Q: What does PBE give for Sb substituting for Sn in Co3InSnS2 in R-3m (1 in 4)?
A: The a is 5.307 angstrom, the unit-cell edge length c is 13.60 angstrom, the average distance from the impurity site to the 6 nearest atoms is 2.637 angstrom and the lattice volume change on a per-atom basis is -0.187 %.

Q: What does PBEsol give for tetragonal Na6AsPSe8 in #81?
A: The volumetric mass density is 3.790 g/cm^3, the mean nearest-neighbour distance is 2.541 angstrom, the a is 7.254 angstrom, the unit-cell edge length c is 7.290 angstrom, the mean separation ⟨d⟩ between arsenic and its 4 closest neighbors is 2.348 angstrom and the mean separation ⟨d⟩ between phosphorus and its 4 closest neighbors is 2.231 angstrom.

Q: What does revPBE give for a neutral missing Nb atom in monoclinic YNbO4 in #4 (24-atom cell)?
A: The M_tot per cell is 3 Bohr magnetons and the maximum local spin moment is 0.641 Bohr magnetons.

Q: What does WC give for the (110) surface of B2 TiZn in Pm-3m (10.9 Å film) (remark: doubtful: it includes the strain energy of another functional's geometry)?
A: The E_surf is 2.09 J m⁻².

Task: estimate the LDA result for the (110) surface of chalcopyrite ZnGeP2 in I-42d (7.8 Å film).
Answer: electron affinity 4.88 eV
In experiments on ZnGeP2 (I-42d), the electron affinity is 3.5 eV.

Task: estimate the PBEsol result for rock-salt TiC in #225.
Answer: mean atomic volume 9.9 Å^3/atom
As measured, it has a volume of 10.13 Å³/atom (diffraction).

Q: What does PBEsol give for rock-salt ScS in Fm-3m?
A: The mean atomic volume is 17.1 Å^3/atom.
In the lab, ScS (Fm-3m) shows a volume of 17.23 Å³/atom (diffraction).

Q: What does PBEsol give for a two-dimensional crystal of Bi2Sb2Te5Se (remark: doubtful)?
A: The electron affinity is 4.42 eV.

Task: estimate the LDA result for tetragonal Ag2InGaTe4 in #82.
Answer: polycrystalline shear modulus in the Voigt-Reuss-Hill approximation 16.78 GPa, E_VRH 45.74 GPa, formation energy referenced to the I-42d phases of AgInTe2 and AgGaTe2 1.328 meV per atom, ν_H 0.363, isotropic aggregate V_P 3.551 km s⁻¹ and polycrystalline shear wave velocity 1.648 km s⁻¹

Q: What does r2SCAN+rVV10 give for the B2 BeNi (110) surface (3.7 Å film)?
A: The mean density of states in a window of roughly ±0.2 eV centred on E_F is 0.379 states/eV per atom.

Q: What does LDA give for a sheet of InSe in R3m (3 layers)?
A: The VBM depth below vacuum is 5.69 eV.

Q: What does PBEsol give for a slab model of the (001) surface of LiAg (about 9 Å thick, with Cd for the outermost Ag)?
A: The WF is 3.43 eV.

Q: What does PBEsol give for the (010) surface of Sn4GeS3Te2 in R3m (4.2 Å film)?
A: The electron affinity is 3.70 eV.

Task: estimate the revPBE result for the trigonal CdMnTe2 (11-20) surface in #164 (8.3 Å film).
Answer: net spin moment 1.24 μ_B/atom

Task: estimate the WC result for the (010) surface of InGaAlAs3 in Imm2 (8.2 Å film).
Answer: electron affinity 3.92 eV

Task: estimate the optB88-vdW result for a sheet of TiHf2S6.
Answer: VBM depth below vacuum 6.56 eV